[hybrid DFT (HSE06)] Ba4Zr3PbO12 (Im-3m), -0.8% uniaxial strain along [111] (remark: without LO-TO splitting): top zone-centre optical mode = 775 cm^-1
[SevenNet-0 (machine-learned potential)] La3Cs3S3Te2Se (Cm) (remark: without LO-TO splitting): top zone-centre optical mode = 188 cm^-1
[DFT (r2SCAN)] CuSn5 (Cmmm), on the lattice of AgSn5 (remark: without LO-TO splitting): top zone-centre optical mode = 107 cm^-1
[r²SCAN+D3(BJ)] GaCl (Cmcm), +1.6% uniaxial strain parallel to [001] (remark: doubtful: it relaxed to a cell whose proportions differ from the given one's by over 8%; without LO-TO splitting): top zone-centre optical mode = 322 cm^-1
[rVV10] Sn3NbS8 (P-3m1), under an applied pressure of 1 GPa (remark: without LO-TO splitting): top zone-centre optical mode = 326 cm^-1
[DFT (r2SCAN)] Al2InSc4N7 (R3m) (remark: without LO-TO splitting): top zone-centre optical mode = 731 cm^-1
[DFT (LDA)] TiHgCu2Se4 (I-42m) (remark: without LO-TO splitting): top zone-centre optical mode = 334 cm^-1
[SevenNet-0 (machine-learned potential)] AlGa2La4 (R-3m) (remark: without LO-TO splitting): top zone-centre optical mode = 178 cm^-1
[DFT-PBEsol] Al5ScY4 (P4/mmm) (remark: without LO-TO splitting): top zone-centre optical mode = 268 cm^-1
[DFT (r2SCAN)] Zn2Mg3S3Se2 (R3m), ε = -2.25% along [1-100], all other strain components zero (remark: without LO-TO splitting): top zone-centre optical mode = 400 cm^-1
[DFT-PBEsol] Ti2Hf2CN (Cmmm) (remark: without LO-TO splitting): top zone-centre optical mode = 657 cm^-1
[MACE-MPA-0 (machine-learned potential)] akimotoite (MgSiO3) (R-3) (remark: without LO-TO splitting): top zone-centre optical mode = 752 cm^-1 [measured: highest zone-centre phonon = 802 cm⁻¹ (powder, 293 K, Raman spectroscopy)]
[DFT-PBEsol] Nb2GaAl3 (R-3m), at 9 GPa (remark: without LO-TO splitting): top zone-centre optical mode = 585 cm^-1
[PET-OMat-S (machine-learned potential)] ZrTiGeSi3 (C2) (remark: without LO-TO splitting): top zone-centre optical mode = 377 cm^-1
[DFT (r2SCAN)] Au3AsTe4 (I-42m), on the lattice of Cu3AsTe4 (remark: without LO-TO splitting): top zone-centre optical mode = 226 cm^-1
[DFT-PBEsol] Bi4LuYLi6 (C2/m) (remark: without LO-TO splitting): top zone-centre optical mode = 389 cm^-1
[DFT-PBEsol] C54 TiGe2 (Fddd), -2% biaxial strain in the (100) plane (remark: without LO-TO splitting): top zone-centre optical mode = 345 cm^-1
[DFT (r2SCAN)] Pt4AlGa3Ge4 (P-43m), +2% uniaxial strain along [001] (remark: without LO-TO splitting): top zone-centre optical mode = 276 cm^-1
[hybrid DFT (HSE06)] WNiS4 (P2/c) (remark: without LO-TO splitting): top zone-centre optical mode = 437 cm^-1
[DFT (r2SCAN)] Al3Ni2Y (P6/mmm), constrained to the YPd2Al3 lattice (remark: without LO-TO splitting): top zone-centre optical mode = 434 cm^-1
[DFT-PBEsol] ScGdO2 (R-3m), constrained to the LuScO2 lattice (remark: without LO-TO splitting): top zone-centre optical mode = 666 cm^-1
[hybrid DFT (HSE06)] WVNbTi (F-43m), (001) plane strained biaxially by +1.5%, remaining dimensions unchanged (remark: without LO-TO splitting): top zone-centre optical mode = 216 cm^-1
[hybrid DFT (HSE06)] In4Al2AsPSb4 (C2), at 3 GPa (remark: without LO-TO splitting): top zone-centre optical mode = 371 cm^-1
[HSE06+D3(BJ)] TiMoSSe3 (P3m1) (remark: without LO-TO splitting): top zone-centre optical mode = 424 cm^-1